{"compound": "Sc3Pt2Ga", "space_group": "P4/mmm", "method": "r2SCAN meta-GGA", "cell volume per atom [Å³ per atom]": 18.0}
{"compound": "GeS", "space_group": "No. 156", "method": "r2SCAN+rVV10", "cell volume per atom [Å³ per atom]": 23.7, "experimental value": "GeS (Pnma): volume = 20.48 Å³/atom (diffraction)"}